PET-OMAD-S+D3(BJ) (machine-learned potential) run on orthorhombic strontium indate (Ama2, no. 40) finished: volume = 16.9 Å³/atom; vs experimental value: SrIn2O4 (Pnma): volume = 13.10 Å³/atom (diffraction)
r2SCAN+D3(BJ) run on Ga4SeS3 (C2/m), C2/m order with 50% unlike pairs finished: formation energy = -0.78 eV/atom
PET-OMAD-S (machine-learned potential) run on Ti5Ta (P-62m), +2.4% uniaxial strain along [0001] finished: volume = 17.1 Å³/atom
DFT (r2SCAN) run on hexagonal nickel carbide (P6_322, no. 182), +2.25% biaxial strain parallel to (10-10) finished: volume = 9.8 Å³/atom
EAM (force field) run on NiCu4Al2 (R-3m) (remark: doubtful: it relaxed to a cell whose proportions differ from the given one's by over 8%) finished: bulk modulus = 80 GPa
DFT (r2SCAN) run on SrCd4Mg (P4/mmm) finished: volume = 24.6 Å³/atom
DFT-LDA run on cubic CeLi2In (Fm-3m, no. 225) finished: density of states within about 0.2 eV of the Fermi level = 3.414 states/eV per atom, mean Fermi velocity = 0.474 10⁵ m/s, spin polarisation near the Fermi level = 88.61 %, largest spin moment on one atom = 0.819 μB
B1WC run on orthorhombic silver indium telluride (Pna2_1, no. 33) finished: onset of strong absorption (10 per μm) = 2.210 eV, reflectance at 589 nm = 29.53 %, refractive index at 589 nm = 3.339, extinction coefficient at 589 nm = 0.356, refractive index at 193 nm = 1.693, extinction coefficient at 193 nm = 2.214; vs experimental value: AgInTe2 (chalcopyrite, I-42d): refractive index = 3.4
PET-OMat-S (machine-learned potential) run on monoclinic SnTaO3 (C2, no. 5) finished: volume = 17.4 Å³/atom; vs experimental value: SnTaO3 (Pm-3m): volume = 11.68 Å³/atom (diffraction)
HSE12 run on Lu3ScGe4 (Cm), +2% biaxial strain in the (010) plane (remark: doubtful: the average over energy may be far from the value at the Fermi level itself, and can even change the other way) finished: density of states within about 0.2 eV of the Fermi level = 0.342 states/eV per atom
DFT (PBEsol) run on hexagonal HfMnC (P-62m, no. 189) finished: density of states within about 0.2 eV of the Fermi level = 0.521 states/eV per atom
DFT (r2SCAN) run on orthorhombic Zr4N3 (Cmmm, no. 65), +2.4% biaxial strain parallel to (001) finished: longest distance from N to its first shell of neighbours = 2.348 Å, strain normal to the (001) plane = -1.566 %
hybrid DFT (HSE06) run on monoclinic La5Ge4 (C2/m, no. 12) (remark: doubtful: it includes the strain energy of another functional's geometry) finished: formation energy = -0.88 eV/atom
r2SCAN+D3(BJ) run on trigonal Hf3ZrS5Te3 (P3m1, no. 156) finished: volume = 25.3 Å³/atom
WC run on monoclinic Ba2Au2Zn (C2/m, no. 12), -0.8% biaxial strain parallel to (001) finished: density of states within about 0.2 eV of the Fermi level = 0.630 states/eV per atom
MACE-MPA-0 (machine-learned potential) run on tetragonal CoAu3 (I4/mmm, no. 139) (remark: not the ground state) finished: volume = 16.5 Å³/atom
DFT (r2SCAN) run on monoclinic La8Pt2Se2TeS3 (C2/m, no. 12), -2.25% biaxial strain parallel to (100) finished: volume = 27.2 Å³/atom
PET-MAD-S 1.6 (machine-learned potential) run on orthorhombic BaAg2Pd (Cmcm, no. 63), -0.8% biaxial strain parallel to (100) finished: volume = 24.5 Å³/atom
DFT (PBEsol) run on tetragonal Mg2GdAg (I4/mmm, no. 139), P = 1.5 GPa finished: lattice constant a = 4.890 Å, lattice constant c = 6.954 Å, density = 6.267 g/cm³, mean distance to the nearest neighbour = 3.000 Å, shortest distance from Gd to its first shell of neighbours = 3.000 Å, longest distance from Gd to its first shell of neighbours = 3.000 Å
DFT (r2SCAN) run on monoclinic Ag2CdPbS3Te (Cm, no. 8) finished: elastic Debye temperature = 164.3 K
PET-MAD-S 1.6 (machine-learned potential) run on hexagonal Ca2Cu2PAs (P-6m2, no. 187) finished: shear modulus (Hill average) = 49.23 GPa, Young's modulus (Hill average) = 119.4 GPa, elastic constant C11 = 165.3 GPa, elastic constant C12 = 43.90 GPa, elastic constant C13 = 32.20 GPa, elastic constant C33 = 97.99 GPa
DFT (r2SCAN) run on trigonal VTaSiC3 (P3m1, no. 156) finished: density = 6.839 g/cm³, mean distance to the nearest neighbour = 1.945 Å, lattice constant a = 3.190 Å, lattice constant c = 8.154 Å, mean distance from the Ta site to its 4 nearest neighbours = 2.068 Å
TM run on pyrochlore Y2Mo2O7, P = 10 GPa finished: net magnetic moment = 0.36 μB/atom
DFT-LDA run on monoclinic C8H4P2 (P2_1/c, no. 14) (remark: doubtful: it includes the strain energy of another functional's geometry) finished: formation energy = 0.38 eV/atom
G0W0+BSE run on triclinic Ta3NbO10 (P1, no. 1) finished: binding energy of the lowest direct exciton = 0.474 eV, energy of the lowest bright exciton = 4.060 eV, refractive index at 589 nm with excitons = 2.472
DFT (PBEsol) run on rhombohedral PbSb3 (R-3m, no. 166) finished: formation energy = 0.03 eV/atom
SevenNet-l3i5 (machine-learned potential) run on La2Ir3RhGe4 (P-4m2), at 5 GPa finished: volume = 18.5 Å³/atom
DFT (PBEsol) run on rhombohedral BiCsSe2 (R-3m, no. 166) finished: elastic constant C33 = 63.34 GPa, elastic constant C44 = 23.19 GPa, Poisson's ratio (Hill average) = 0.268, longitudinal speed of sound in a polycrystal = 3.101 km/s, transverse speed of sound in a polycrystal = 1.746 km/s, elastic Debye temperature = 180.3 K
DFT (r2SCAN) run on tetragonal CuAsN2 (I-42d, no. 122), keeping the CuPN2 lattice finished: mean distance to the nearest neighbour = 1.799 Å, mean distance from the As site to its 4 nearest neighbours = 1.747 Å
DFT-LDA run on cubic Sc3PbO (Pm-3m, no. 221) finished: calculated band gap = 0.00 eV
DFT (r2SCAN) run on monoclinic Ti4CoNiAl5 (Pm, no. 6), -3% biaxial strain parallel to (010), zero out-of-plane strain finished: calculated band gap = 0.00 eV
SevenNet-0 (machine-learned potential) run on hexagonal La2ScFeO6 (P-6m2, no. 187) finished: lowest optical phonon at the zone centre (negative if imaginary) = 56.57 cm⁻¹